HSE06+D3(BJ) run on CuC4N2H4Cl2 (C2/m), at 1.5 GPa finished: atomic volume = 10.7 Å³/atom; vs experiment: CuC4N2H4Cl2 (C2/m) at ambient pressure: volume = 11.75 Å³/atom (295 K, diffraction)
B1WC run on ZnGaInO4 (R3m) finished: calculated minimum direct energy gap = 2.664 eV; vs experiment: ZnGaInO4 (R-3m): band gap = 3.5 eV (single crystal)
r2SCAN+SOC run on Mo4CuPt3 (Amm2) finished: calculated Eg = 0.00 eV
GGA-PBEsol run on Mg5OSe4 (Immm) (remark: without LO-TO splitting) finished: highest Γ-point phonon frequency = 373 cm^-1
GGA-PBEsol run on Y4C3 (I-43d) finished: calculated Eg = 0.34 eV
r2SCAN+rVV10 run on Sc2Se3 (P-3m1) finished: formation energy = -1.91 eV atom⁻¹
MACE-MPA-0 (machine-learned potential) run on AuNiTi2 (P4mm), -1.2% biaxial strain in the (100) plane finished: elastic strain energy = 2.254 meV atom⁻¹, direction-averaged in-plane stress σip (positive for tension) = -1.966 GPa
LDA run on TiAl (P4/mmm), on the lattice of MnAl finished: density of states within about 0.2 eV of the Fermi energy = 0.840 states/eV per atom, avg. Fermi velocity vF = 3.330 10⁵ m/s
r2SCAN+SOC run on Mo3Nb5 (Cmmm) finished: calculated Eg = 0.00 eV
HSE run on Rh2GaB2 (I4/mmm) finished: compression modulus = 232 GPa
r2SCAN+D3(BJ)-ATM run on GaAgFr2F6 (Fm-3m) finished: atomic volume = 17.4 Å³/atom
GGA-PBEsol run on Al2Ag2STe2Se (C2) finished: formation energy = -0.46 eV atom⁻¹